First-principles data

compound & symmetry & case & theory & result & experiment \\
\hline
Sr$_2$BiSbO$_6$ & R$\bar{3}$ & - & HSE06 & a 5.988 angstrom; c-axis length 14.24 angstrom; ρ 6.784 g/cc; mean nearest-neighbour distance 2.127 angstrom & - \\
BaPt$_3$ & R$\bar{3}$m & - & r²SCAN & a 4.576 angstrom; c-axis length 16.29 angstrom; ρ 12.19 g/cc; mean nearest-neighbour distance 2.732 angstrom; shortest Pt–X distance (X in the first shell) 2.654 angstrom; longest Pt bond length in the first coordination shell 2.967 angstrom & - \\
γ-tungsten(VI) oxide & - & at 5 GPa & r²SCAN & a 7.406 angstrom; cell parameter along the b axis 7.224 angstrom; c-axis length 10.15 angstrom; ρ 7.931 g/cc; longest O bond length in the first coordination shell 1.987 angstrom; relative volume change -9.819 % & WO3 (P21/c) at ambient pressure: density = 7.16 g/cm³ (crystalline, approximate); WO3 (monoclinic, P21/c): a = 7.297, b = 7.528, c = 7.68 Å (powder, P21/n setting, XRD Rietveld refinement, on the paper's own axes) \\
SrMg$_3$SnN$_4$ & Cm & +2.25% biaxial strain in the (001) plane & HSE06 & a 12.34 angstrom; cell parameter along the b axis 3.521 angstrom; c-axis length 8.551 angstrom; ρ 4.308 g/cc; mean nearest-neighbour distance 2.129 angstrom; shortest Sr–X distance (X in the first shell) 2.747 angstrom & - \\
Mg$_2$CdSe$_2$Te & Cmc2$_1$ & -1% uniaxial strain along [100] & r²SCAN & a 13.00 angstrom; cell parameter along the b axis 7.565 angstrom; c-axis length 7.108 angstrom; ρ 4.242 g/cc; mean nearest-neighbour distance 2.626 angstrom; shortest Mg–X distance (X in the first shell) 2.575 angstrom & - \\
orthorhombic nickel monosilicide & Pnma & +0.75% uniaxial strain along [010] & r²SCAN & a 5.076 angstrom; cell parameter along the b axis 3.391 angstrom; c-axis length 5.537 angstrom; ρ 6.047 g/cc; mean nearest-neighbour distance 2.263 angstrom; shortest Ni–X distance (X in the first shell) 2.263 angstrom & NiSi (orthorhombic Pnma): a = 5.186, b = 3.331 Å (Pnma setting, powder XRD, on the paper's own axes); unstrained NiSi (B31 (MnP type), Pnma): density = 5.86 g/cm³ \\
A15 Nb$_3$In & - & at 3 GPa & r²SCAN & a 5.277 angstrom; ρ 8.892 g/cc; mean nearest-neighbour distance 2.717 angstrom; shortest In–X distance (X in the first shell) 2.950 angstrom; longest In bond length in the first coordination shell 2.950 angstrom; relative volume change -1.792 % & Nb3In (Pm-3n) at ambient pressure: a = 5.304 Å (annealed) \\
CaHgCl$_2$ & R$\bar{3}$m & - & r²SCAN & a 4.057 angstrom; c-axis length 27.71 angstrom; ρ 3.930 g/cc; mean nearest-neighbour distance 3.045 angstrom; shortest Cl–X distance (X in the first shell) 2.739 angstrom; longest Cl bond length in the first coordination shell 2.739 angstrom & - \\
selenium disulfide (SeS$_2$) & C2 & +1% uniaxial strain along [010] & r2SCAN+D3(BJ) & a 7.657 angstrom; c-axis length 4.591 angstrom; ρ 3.088 g/cc; mean nearest-neighbour distance 2.108 angstrom; shortest Se–X distance (X in the first shell) 2.234 angstrom; longest Se bond length in the first coordination shell 2.234 angstrom & - \\
EuGe2-type barium disilicide & - & at 6 GPa & r²SCAN & a 3.965 angstrom; c-axis length 5.124 angstrom; ρ 4.604 g/cc; mean nearest-neighbour distance 2.649 angstrom; shortest Ba–X distance (X in the first shell) 3.232 angstrom; longest Ba bond length in the first coordination shell 3.232 angstrom & BaSi2 (high-pressure form, EuGe2 type, P-3m1): a = 4.047, c = 5.33 Å (X-ray diffraction), density = 4.26 g/cm³ \\
CaCdAl$_8$O$_{14}$ & C2 & +0.75% uniaxial strain along [010] & r²SCAN & a 12.69 angstrom; cell parameter along the b axis 8.937 angstrom; c-axis length 5.417 angstrom; ρ 3.327 g/cc; mean nearest-neighbour distance 1.795 angstrom; shortest O–X distance (X in the first shell) 1.729 angstrom & - \\
TaFeRu$_2$ & P4/mmm & - & PBEsol & a 3.843 angstrom; c-axis length 3.710 angstrom; ρ 13.30 g/cc; mean nearest-neighbour distance 2.671 angstrom; mean separation ⟨d⟩ between iron and its 8 closest neighbors 2.671 angstrom & - \\
CaMgLaGa & F$\bar{4}$3m & - & r²SCAN & a 7.636 angstrom; ρ 4.073 g/cc; mean nearest-neighbour distance 3.306 angstrom & - \\
ScPdNi$_4$ & F$\bar{4}$3m & - & r²SCAN & a 6.706 angstrom; ρ 8.505 g/cc; mean nearest-neighbour distance 2.501 angstrom; mean separation ⟨d⟩ between nickel and its 6 closest neighbors 2.371 angstrom & - \\
GaInNAs & Pmn21 & - & r²SCAN & a 3.778 angstrom; cell parameter along the b axis 7.472 angstrom; c-axis length 5.311 angstrom; ρ 6.058 g/cc; mean nearest-neighbour distance 2.121 angstrom & - \\
HgSnAs$_2$ & I$\bar{4}$2d & - & r²SCAN & a 6.148 angstrom; c-axis length 12.08 angstrom; ρ 6.828 g/cc; mean nearest-neighbour distance 2.640 angstrom; mean separation ⟨d⟩ between mercury and its 4 closest neighbors 2.658 angstrom & - \\